Computed values

Pd8Al (space group I4/mmm, tetragonal) was studied in GFN1-xTB (tight binding), where its bulk modulus B_0 equals 138 GPa.
Within MS2, Ca2Ni3 (space group P-3m1, trigonal) (with the lattice vectors of Sr2Ni3) is found to have a DOS near E_F (about ±0.2 eV) of 0.825 states/eV per atom.
Experimentally, unstrained CdIn2S4 (Fd-3m) has a hole mass of 0.3 m_e. CdIn2S4 (space group I-4, tetragonal) (with the lattice vectors of CdGa2S4) was studied in LDA, where its reciprocal of the direction-averaged inverse hole effective mass equals 0.273 m₀.
Within MACE-MPA-0 (machine-learned potential), Pb5SSe4 (space group I4/mmm, tetragonal) (remark: without LO-TO splitting) is found to have an ω_max(Γ) of 210 cm-1.
Within r2SCAN, Pt4AuCuSn2 (space group Amm2, orthorhombic) (with the lattice vectors of Ni4AuCuSn2) is found to have an electron-phonon coupling strength λ of 0.333 and an electronic MFP λ_e (T = 300 K) of 12.34 nm.
KMg4Bi3 (space group P4/mmm, tetragonal) was studied in PBEsol, where its C13 equals 10.46 GPa, its C33 equals 35.41 GPa, its C44 equals 0.61 GPa and its Poisson's ratio ν_H in the Hill approximation equals 0.377.
Within evGW@r2SCAN, SnSi3 (space group P3m1) is found to have a theoretical energy gap of 0.61 eV.
Within PBEsol, PtInSi (space group F-43m, cubic) is found to have a C44 of 14.21 GPa, a Drude ħω_p (rms average over x, y and z) of 6.693 eV, an orientation-averaged ρλ product of 11.24 10⁻¹⁶ Ω m², a Poisson's ratio ν_H in the Hill approximation of 0.434, a longitudinal wave speed c_L in a polycrystal of 3.927 km s⁻¹ and a transverse sound velocity v_t of the polycrystalline aggregate of 1.337 km s⁻¹.
Within PBEsol+DMFT, RhCoP (space group F-43m, cubic) is found to have a largest lasting magnetic moment of any d shell in the paramagnetic regime of 0.124 μB, a largest unscreened (instantaneous) d-shell local moment of 1.392 μB and a ratio of the quasiparticle effective mass to the band mass of 1.297.
Within PET-OMAD-S (machine-learned potential), HfCuIn (space group Immm, orthorhombic) is found to have a formation energy from the elements of -0.15 eV atom⁻¹.
BaPbNb2N2O4 (space group I4mm, tetragonal) was studied in r2SCAN, where its formation energy from the elements equals -2.10 eV atom⁻¹.
LiNbTeO6 (space group R3) was studied in PET-OMat-S (machine-learned potential), where its bulk modulus B_0 equals 112 GPa.
Experiment gives unstrained Ba5P4 (Pnma) a volume of 32.10 Å³/atom (diffraction). Within r2SCAN, Ba5P4 (space group Cmce, orthorhombic) (-1.5% (001) biaxial strain) is found to have a volume per atom of 32.2 Å3/atom.
Within LDA (VWN), Rh3NiGa2 (space group P-3m1, trigonal) is found to have a DOS near E_F (about ±0.2 eV) of 1.098 states/eV per atom and a maximum local spin moment of 0.000 μB.
Within r2SCAN, YCuSTe (space group R-3m, rhombohedral) is found to have a lowest optical-branch frequency at the BZ center (negative for an imaginary mode) of 11.48 cm-1.
Within LDA, CaLa2SnO6 (space group R3, rhombohedral) is found to have a theoretical minimum direct energy gap of 4.240 eV.
Within PBEsol, AgCuCdSnSeS3 (space group P1, triclinic) (+1.5% (010) biaxial strain) is found to have a volume per atom of 23.2 Å3/atom.
In the lab, PtS2 (P-3m1) shows a volume of 18.26 Å³/atom (diffraction). 1T-PtS2 (space group P-3m1, trigonal) was studied in GFN1-xTB (tight binding) (remark: doubtful: it relaxed to a cell whose proportions differ from the given one's by over 8%), where its volume per atom equals 16.1 Å3/atom.
La2GeMoO8 (space group I-4, tetragonal) was studied in HSE06, where its theoretical minimum direct energy gap equals 4.209 eV.
Mg2Os2P (space group P4/mbm, tetragonal) was studied in PET-OMat-S (machine-learned potential), where its C44 equals 36.76 GPa, its Poisson's ratio ν_H in the Hill approximation equals 0.345, its longitudinal wave speed c_L in a polycrystal equals 4.755 km s⁻¹, its transverse sound velocity v_t of the polycrystalline aggregate equals 2.312 km s⁻¹ and its Θ_D (elastic) equals 304.4 K.
Within PBEsol+SOC, CdMnP (space group P4/nmm, tetragonal) is found to have a DOS near E_F (about ±0.2 eV) of 0.611 states/eV per atom, a maximum local spin moment of 3.113 μB and a max. abs. orbital moment on a single atom of 0.020 μB.
Cu2GeTe3 (space group P31m) was studied in PET-OMat-S (machine-learned potential) (remark: without LO-TO splitting), where its ω_max(Γ) equals 198 cm-1.
Within HISS, CaSn2Se2S (space group Amm2, orthorhombic) is found to have a volume per atom of 26.0 Å3/atom.
Zr3ScCd4 (space group I4mm, tetragonal) was studied in r2SCAN, where its DOS near E_F (about ±0.2 eV) equals 0.512 states/eV per atom.
Within optB88-vdW, Ta2PtGa3 (space group R-3m, rhombohedral) is found to have a theoretical energy gap of 0.00 eV.
NiAg3 (space group Pmmm) was studied in r2SCAN, where its formation energy from the elements equals 0.20 eV atom⁻¹.
Within LDA, half-Heusler LiMgAs is found to have a formation energy from the elements of -0.77 eV atom⁻¹.
When Al0.8Sc0.2N (alloy, P63mc) is measured, the band gap is 5.0 eV (film, absorption edge from spectroscopic ellipsometry). ScAl4N5 (space group I-4m2, tetragonal) was studied in r2SCANh, where its theoretical energy gap equals 3.77 eV.
Within MACE-MPA-0 (machine-learned potential), Hf3Ru6InGa2 (space group Immm, orthorhombic) is found to have a formation energy from the elements of -0.56 eV atom⁻¹.
TaVPt6 (space group Cmmm) (+1.6% biaxial strain in the (001) plane) was studied in r2SCAN, where its volume per atom equals 15.5 Å3/atom.
Within r2SCAN, In2AsN (space group P4/mmm, tetragonal) (at 2 GPa) is found to have a volume per atom of 17.8 Å3/atom.
Within TM, Ti3Mg2 (space group R-3m, rhombohedral) is found to have a formation energy from the elements of 0.23 eV atom⁻¹.